r2SCAN gives the (1 0 0) facet of TaVO5 (space group P4/n, No. 85) (t_film = 3.4 Å) (remark: doubtful: the cell's symmetry or starting geometry may have kept it from a lower structure) an ionization energy of 6.8 eV.
PBEsol gives the (11-20) facet of CdAlAsSe (space group R3m, No. 160) (t_film = 8.2 Å) an ionization energy of 5.6 eV.
r2SCAN gives the (11-20) facet of Mo3Co2NiSi3 (space group P3m1, No. 156) (t_film = 5.7 Å) a density of states within about 0.2 eV of the Fermi level of 0.767 states/eV per atom.
HSE06 gives Mn2CoBi3S6 (space group C2/m) a density of states within about 0.4 eV of the Fermi level of 0.284 states/eV per atom, a spin polarisation near the Fermi level of 54.05 % and a largest spin moment on one atom of 4.118 μB.
r2SCAN predicts that the (11-20) facet of SrTiSn3 (space group P63/mmc, No. 194) (t_film = 3.5 Å) has a density of states within about 0.2 eV of the Fermi level of 1.135 states/eV per atom.
PBE0+SOC predicts that Hf4SSe3Te4 (space group Pm) has a theoretical widest gap near the Fermi level of 0.579 eV and a theoretical gap between filled and empty levels of 0.579 eV.
PBEsol predicts that a neutral Nb vacancy (site 1 of 3) in TaNb3C2 (space group Pmn21) (24-atom cell) has a density of states within about 0.4 eV of the Fermi level of 0.546 states/eV per atom.
PBEsol gives the (10-10) facet of MgHfSn2 (space group R-3m, No. 166) (t_film = 3.8 Å) a work function of 4.1 eV.
HSE06 predicts that a (010) film of Pt5In (about 12 Å thick) has a work function of 5.5 eV.
r2SCAN+rVV10 predicts that a neutral Hf-on-Zr antisite in Hf3Zr3GaBi2 (space group P-62m) (27-atom cell) has a density of states within about 0.4 eV of the Fermi level of 0.380 states/eV per atom.
HSE06 gives the (1 1 0) facet of Sc3MoN4 (space group P2/c, No. 13) (t_film = 7.9 Å) a theoretical band gap of 0.5 eV.
PBEsol predicts that the neutral Si vacancy (site 2 of 2) in BaSr2Mn2Si4O14 (space group C2, No. 5) (46-atom host supercell, chemical potentials taken from the elemental phases) has a defect formation energy of 9.1 eV.
HISS predicts that Sc3C (space group R-3m, No. 166) has a density of states within about 0.4 eV of the Fermi level of 0.741 states/eV per atom.
HSE06 gives Sb at the Te position (next to 6 Pb) in PbSnSeTe (space group R-3m, No. 166) (1-in-8 replacement) a theoretical widest gap near the Fermi level of 0.216 eV and a theoretical gap between filled and empty levels of 0.000 eV.
rSCAN gives gamma-nickel orthosilicate a largest spin moment on one atom of 1.659 μB. Experimentally, Ni2SiO4 (Pnma) has an ordered moment of 2.08 μB (for Ni, 2 K, neutron powder diffraction).
HSE06 gives the (1 0 0) facet of KAg2PSe4 (space group I-42m, No. 121) (t_film = 3.4 Å) an electron affinity of 3.0 eV.
PBEsol gives the (1 1 0) facet of TiTaIr2 (space group P4/mmm, No. 123) (t_film = 4.1 Å) a surface energy of 2.8 J/m2.
PBEsol+SOC predicts that the (11-20) surface of RbGdO2 (space group R-3m) (5.3 Å film) has an electron affinity of 1.6 eV.
r2SCAN gives Ti2Zn5Si (space group Pbam, No. 55) an elastic Debye temperature of 471.7 K.
r2SCAN+D3(BJ)-ATM predicts that the (1 0 0) facet of ZrTaN3 (space group Pnma, No. 62) (t_film = 5.7 Å) has a surface energy of 1.4 J/m2.
PBEsol predicts that SrPt4B (space group P6/mmm, No. 191) has a density of states within about 0.4 eV of the Fermi level of 0.514 states/eV per atom.
PBEsol gives Ca2LaFe3O9 (space group P-3m1, No. 164) an energy of formation of -2.3 eV/atom.
HSE06 predicts that V2ReMoS8 (space group Pmm2) has a density of states within about 0.4 eV of the Fermi level of 0.205 states/eV per atom.
HSE06 gives the (11-20) facet of BaRhTeO6 (space group P312, No. 149) (t_film = 5.2 Å) a theoretical band gap of 2.0 eV.